Simulation summary

| Compound | Space group | System | experiment | Method | Result |
|---|---|---|---|---|---|
| SnCd$_3$Se$_4$ | I$\bar{4}$2m | -2% [100] uniaxial strain | - | mBEEF | calculated smallest direct gap 1.919 eV |
| Ag$_2$SrBaTe$_2$F$_2$ | P4mm | - | - | PBEsol | calculated smallest direct gap 1.406 eV |
| magnesium germanium phosphide | I$\bar{4}$2d | - | MgGeP2 (sphalerite, F-43m): band gap = 2.0 eV | DSH | calculated smallest direct gap 2.175 eV |
| cadmium silicon phosphide | I$\bar{4}$2d | - | smallest direct gap = 2.71 eV (300 K, reflectance spectra) | HSE06 | calculated smallest direct gap 2.038 eV |
| KMg$_4$SbBi$_2$ | P4/mmm | +1.6% [001] uniaxial strain | - | PBEsol | calculated smallest direct gap 0.711 eV |
| AsF$_4$ | P1 | pressure: 1.5 GPa | - | DD-r²SCANH+SOC | calculated smallest direct gap 9.258 eV |
| AlSc$_5$YN$_7$ | R3m | under uniaxial strain of -3% in the [1$\bar{1}$00] direction, other dimensions fixed | - | HSE06 | calculated smallest direct gap 1.842 eV; energy relative to the unstrained cell 14.12 meV/atom; uniaxial stress, positive in tension -13.71 GPa |
| ZnGa2SnN4 | I-42m | - | - | HSE06 | calculated smallest direct gap 1.931 eV |
| Ba2ZnO3 | Cmc21 | - | - | PBEsol | calculated smallest direct gap 1.996 eV |
| Zn$_3$CdS$_3$Te | P3m1 | -0.75% [1$\bar{1}$00] uniaxial strain | - | DD-r²SCANH | calculated smallest direct gap 1.515 eV |
| TiMgN$_2$ | R$\bar{3}$m | +3% equibiaxial strain in (0001) | - | PBEsol | calculated smallest direct gap 1.394 eV |
| GaAl2As3 | P3m1 | +0.8% biaxial strain in the (11-20) plane | - | GW (G₀W₀@PBEsol) | calculated smallest direct gap 1.757 eV |
| Cd5SSeTe3 | R3m | +1.6% uniaxial strain along [0001] | - | DD-r²SCANH | calculated smallest direct gap 1.220 eV |
| ScGaO3 | R32 | - | - | LDA (VWN) | calculated smallest direct gap 3.903 eV |
| CsKPdGe₂ | No. 187 | - | - | HSE06 | calculated smallest direct gap 0.893 eV |
| InScN$_2$ | R$\bar{3}$m | (0001) plane strained biaxially by +1.5%, remaining dimensions unchanged | - | HSE06 | calculated smallest direct gap 2.512 eV |
| 2H-tungsten disulfide | - | +1% [1$\bar{1}$00] uniaxial strain | unstrained WS2 (P63/mmc): smallest direct gap = 1.98 eV (300 K, A exciton transition energy, exciton binding not added) | HSE06+D3(BJ) | calculated smallest direct gap 2.189 eV |
| PbGeSTe | Cm | - | - | optB86b-vdW | calculated smallest direct gap 0.488 eV |
| MoWS$_4$ | P$\bar{6}$m2 | -1% [11$\bar{2}$0] uniaxial strain | unstrained MoWS4 (alloy, P63/mmc): smallest direct gap = 1.92 eV (80 K, reflectance) | revPBE0 | calculated smallest direct gap 2.753 eV |
| Zn$_3$CdSe$_4$ | P$\bar{4}$m2 | - | Zn3CdSe4 (alloy, F-43m): band gap = 2.46 eV (film, 15 K, photoluminescence) | HSE06 | calculated smallest direct gap 2.083 eV |
| Cd3Mg3Se5Te | P3m1 | - | - | HSE06 | calculated smallest direct gap 1.803 eV |
| Au4ZrS4 | I-42m | - | - | HSE06 | calculated smallest direct gap 0.821 eV; hole mass (harmonic mean over directions) 1.275 m_e |
| ordered CdS₀.₂₅Se₀.₂₅Te₀.₅ | P4̄2m | - | - | HSE06 | calculated smallest direct gap 1.331 eV |
| PbZnP$_2$ | P$\bar{4}$m2 | - | - | HSE06 | calculated smallest direct gap 0.325 eV |